formula	symmetry	system	functional	remark	result	experiment
tetragonal ordered PbZr0.5Hf0.5O3	P4/mmm	-	PBE	-	volume 15 Å³/atom	-
Heusler Cu2CoSn	-	P = 8 GPa	r2SCAN	doubtful: the run may have ended in a false, metastable or unconverged electronic or spin state	lattice constant a 5.922 Å; density 9.746 g/cm³; mean distance to the nearest neighbour 2.564 Å; shortest distance from Cu to its first shell of neighbours 2.564 Å; longest distance from Cu to its first shell of neighbours 2.564 Å	Cu2CoSn (Heusler, Fm-3m) at ambient pressure: a = 5.982 Å
zinc-blende PbSe	-	-	PBE0	-	calculated band gap 1.8 eV	PbSe (cubic, Fm-3m): band gap = 0.27 eV (300 K)
tetragonal Nb2W3	I4/mmm	-	PET-MAD-S 1.6 (machine-learned potential)	without LO-TO splitting	top optical phonon 218 cm-1	-
trigonal PbSi3C2Ge2	P3m1	-	rVV10	-	energy of formation 0.2 eV/atom	-
hexagonal ordered PdPtGe0.5Si0.5	P-6m2	-	LDA	-	density of states within about 0.2 eV of the Fermi level 0.564 states/eV per atom	-
rhombohedral ordered Sn0.5Ge2.5N4	R-3m	biaxially strained by -2.4% in the (11-20) plane	r2SCAN	-	mean electron mass 0.28 m_e	-
tetragonal SrPbZrTiO6	P4mm	uniaxially strained by -3% along [001]	PBEsol	-	lattice constant a 4.023 Å; lattice constant c 8.042 Å; density 6.760 g/cm³; mean distance to the nearest neighbour 2.089 Å; shortest distance from Ti to its first shell of neighbours 1.787 Å; longest distance from Ti to its first shell of neighbours 2.016 Å	-
NbFeSb half-Heusler	-	-	PBE	-	volume 18 Å³/atom	-
trigonal ordered In0.5Ga0.5P0.5As0.5	P3m1	biaxially strained by -1.2% in the (0001) plane	PBEsol	-	strain normal to the (0001) plane 0.570 %	-
Pt3IrAl4	R3	-2% uniaxial strain along [0001]	PBE	-	density of states within about 0.2 eV of the Fermi level 0.436 states/eV per atom; energy relative to the unstrained cell 3.468 meV/atom; uniaxial stress, positive in tension -3.750 GPa	-
trigonal Sc3In2AlN6	P3m1	biaxially strained by +1.5% in the (0001) plane	PBEsol	-	strain normal to the (0001) plane -0.710 %	-
cubic EuH2	Fm-3m	-	PBEsol	-	lattice constant a 5.473 Å; density 6.240 g/cm³; mean distance to the nearest neighbour 2.370 Å	-
tetragonal La2ScAlO6	P4/mmm	P = 1.5 GPa	MACE-MPA-0 (machine-learned potential)	-	volume 12 Å³/atom	-
α-quartz BeF2	-	biaxially strained by +1.5% in the (0001) plane	PBEsol	-	strain normal to the (0001) plane -0.233 %	-
ZrSSe	-	sheet	PBEsol	-	mean in-plane Young's modulus of the sheet 69.86 N/m	-
NiAs-type MgTe	P63/mmc	biaxially strained by -2% in the (10-10) plane	PBEsol	without LO-TO splitting	top optical phonon 318 cm-1	-
orthorhombic FeNi3B2	Fmm2	biaxially strained by -0.75% in the (100) plane	PBE	-	calculated band gap 0.0 eV	-
orthorhombic NbW2MoS8	Pmm2	-	LDA	-	volume 17 Å³/atom	-
B2 CoFe	-	P = 12 GPa	LDA (VWN)	-	net moment 2.1 μB/atom	CoFe (CsCl type (B2), Pm-3m) at ambient pressure: saturation moment per atom = 2.35 μB (atomically ordered)
tetragonal CsAgO	I4/mmm	starting from the I4/m structure	LDA	-	volume 25 Å³/atom	volume = 26.96 Å³/atom (diffraction)
cubic B3AlN4	P-43m	-	MACE-MPA-0 (machine-learned potential)	-	volume 7 Å³/atom	-
NaSbN2	R-3m	-	PBEsol	-	lowest optical phonon at the zone centre (negative if imaginary) 137.5 cm⁻¹; mean electronic relative permittivity 5.957; long-wavelength refractive index (mean over directions) 2.441	-
TlBiW2O6	Pmm2	-	PET-OMat-S (machine-learned potential)	without LO-TO splitting	top optical phonon 621 cm-1	-